1. GaRhHfMg (space group F-43m, no. 216): DFT-r2SCAN volume 16.7 Å³ per atom
2. SnHgAg₂SeS₃ (space group Cm, no. 8): BEEF-vdW volume 27.1 Å³ per atom
3. InBi (indium bismuthide) (space group P4/nmm, no. 129): rVV10 volume 31.8 Å³ per atom [experiment: volume = 29.88 Å³/atom (diffraction)]
4. Al₂In₂P₃Sb (space group R3m, no. 160), -1% (11-20) biaxial strain: DFT-PBEsol volume 24.6 Å³ per atom
5. GdSnO (space group P4/nmm): MACE-MPA-0 (machine-learned potential) bulk elastic modulus 74 GPa
6. PtNO₂F₆ (space group Cmmm, no. 65), under an applied pressure of 3 GPa: HSE06+D3(BJ) maximum site-projected spin moment 0.492 μB
7. Hf2InB2 (space group Cmmm): DFT-r2SCAN E_form -0.67 eV/atom
8. KCoO2 (space group P4/nmm), -1% biaxial strain in the (001) plane: r2SCAN+rVV10 (remark: not the ground state) magnetic moment 1.00 μB/atom
9. Mg₂H₂O₃ (space group P-3m1, no. 164), uniaxially strained by -3% along [11-20]: HSE06+BSE binding energy E_bind of the lowest momentum-direct exciton 0.620 eV, lowest bright exciton energy 5.224 eV, index of refraction n at a wavelength of 589 nm accounting for electron-hole attraction 1.705
10. Nb5In (space group P4/mmm): DFT-PBEsol (remark: without LO-TO splitting) highest-frequency Γ mode without LO–TO splitting 224 cm⁻¹
11. InAg₅ (space group C2/m, no. 12): DFT-r2SCAN bulk elastic modulus 97 GPa
12. BeAg2I2Br2 (space group Fmm2): DFT-PBEsol conduction-band effective mass 0.26 m_e
13. Te₃SeO₈ (space group C2, no. 5): DFT-r2SCAN calculated energy band gap 3.36 eV
14. PbZnSn2Se4 (space group C2/m), on the lattice of PbCdSn2Se4: HISS+SOC calculated energy band gap 0.60 eV
15. ordered Sn₀.₂Si₀.₄Ge₀.₄ (space group Cm, no. 8): GFN1-xTB (tight binding) maximum zone-centre vibrational frequency of the computational cell 372.7 cm⁻¹, enthalpy of mixing ΔH_mix from the C2/m end members SnSi₄ and SnGe₄ -65.07 meV/atom
16. Al₂S₃ (aluminum sulfide) (space group R-3c, no. 167), under an applied pressure of 4 GPa: DFT-PBEsol calculated min. direct gap 2.713 eV [experiment: Al2S3 (P61) at ambient pressure: band gap = 4.1 eV]
17. TaZrSi (space group P4/nmm, no. 129): DFT-HSE06 lowest optical phonon frequency at Γ (imaginary shown as negative) 133.7 cm⁻¹
18. BiFe₂NaO₆ (space group R3, no. 146): DFT-HSE06 calculated energy band gap 0.99 eV
19. Mg₅CaP₄ (space group P-3m1, no. 164), +0.8% (0001) biaxial strain: DFT-PBEsol volume 20.4 Å³ per atom
20. ordered Mg₁.₅Zn₀.₅Au (space group P4/mmm, no. 123): DFT-PBEsol volume 17.3 Å³ per atom
21. brownmillerite In₂Sr₂O₅ (space group Ima2, no. 46): r2SCAN+D3(BJ)+SOC volume 15.4 Å³ per atom [experiment: volume = 15.46 Å³/atom (diffraction)]
22. Na2MgGeTe4 (space group I-42m): DFT-r2SCAN crystal density 4.505 g cm⁻³, mean NN distance 2.842 angstrom, a-axis lattice constant 8.253 angstrom, length of lattice vector c 7.071 angstrom, Na-site bond length averaged over the 10 nearest neighbours 3.524 angstrom
23. ScSbTi4O11 (space group Cm): optPBE-vdW (remark: doubtful) conduction-band effective mass 1.52 m_e
24. Cu₂Pt₂AsPS₄ (space group Cm, no. 8), under an applied pressure of 4 GPa: DFT-HSE06 volume 16.5 Å³ per atom